Computed values

Ti-In compound Ti$_{3}$In [Fm$\bar{3}$m, No. 225] by DFT-r2SCAN → a-axis lattice constant 6.637 Å
Al$_{2}$In$_{6}$P$_{7}$Sb [R3m, No. 160], In-site Pb (Pb$_{In}$) (site 2 of 6), 1 out of 18 by DFT-r2SCAN → a-axis lattice constant 4.154 Å, lattice constant c 82.49 Å, ⟨d$_{NN}$⟩ (dopant site, 4-fold coordination) 2.721 Å, volumetric strain based on volume per atom 0.915 %
La$_{2}$ZnPtO$_{6}$ (lanthanum zinc platinum oxide) [P2$_{1}$/c, No. 14] by DFT-HSE06 → a-axis lattice constant 5.565 Å, unit-cell edge length b 5.725 Å, lattice constant c 9.670 Å [experiment: a = 5.594, b = 5.688 Å (X-ray powder Rietveld, on the paper's own axes)]
scheelite lutetium orthovanadate, O-site Se (Se$_{O}$), 3.12% Se-doped by DFT-HSE06 → a-axis lattice constant 5.004 Å, lattice constant c 11.38 Å, average nearest-neighbor distance at the doped site 2.219 Å, volumetric strain based on volume per atom 4.253 %
Sc4PS4 [I4/m] by DFT-r2SCAN → a-axis lattice constant 8.274 Å, lattice constant c 5.224 Å
La-In compound La$_{2}$In [Pnma, No. 62] by DFT-PBEsol → a-axis lattice constant 6.920 Å, unit-cell edge length b 5.526 Å, lattice constant c 9.766 Å, density 6.984 g/cc, average nearest-neighbor distance 3.267 Å, shortest interatomic distance d$_{min}$ 3.210 Å
Zn$_{3}$InAlSe$_{6}$ (zinc indium aluminum selenide) [R3, No. 146] by DFT-r2SCAN → a-axis lattice constant 6.940 Å, lattice constant c 19.62 Å
Mg-Ag-In compound Mg$_{2}$Ag$_{3}$In [Cmmm, No. 65] by DFT-r2SCAN → a-axis lattice constant 4.749 Å, unit-cell edge length b 14.24 Å, lattice constant c 6.578 Å, density 7.272 g/cc, average nearest-neighbor distance 2.857 Å, shortest interatomic distance d$_{min}$ 2.836 Å
SrP3 [C2/m], Te substituting for P (site 4 of 4), 1 in 24 by DFT-r2SCAN → a-axis lattice constant 11.60 Å, unit-cell edge length b 7.534 Å, lattice constant c 8.616 Å, ⟨d$_{NN}$⟩ (dopant site, 2-fold coordination) 2.662 Å, volumetric strain based on volume per atom 1.726 %
Mg$_{2}$HfSnO$_{6}$ (magnesium hafnium tin oxide) [R3, No. 146] by DFT-r2SCAN → a-axis lattice constant 5.249 Å, lattice constant c 14.15 Å
LaAgSi (lanthanum silver silicide) [Cmcm, No. 63] by DFT-r2SCAN → a-axis lattice constant 4.471 Å, unit-cell edge length b 7.741 Å, lattice constant c 8.207 Å, density 6.428 g/cc, average nearest-neighbor distance 2.819 Å, average distance between Ag and its 3 nearest neighbours 2.581 Å
Mg-Pt-In compound MgPt$_{2}$In [P4/mmm, No. 123], In-site Zn (Zn$_{In}$), 1 out of 8 by DFT-r2SCAN → a-axis lattice constant 4.170 Å, lattice constant c 3.746 Å, ⟨d$_{NN}$⟩ (dopant site, 12-fold coordination) 2.803 Å, volumetric strain based on volume per atom -1.343 %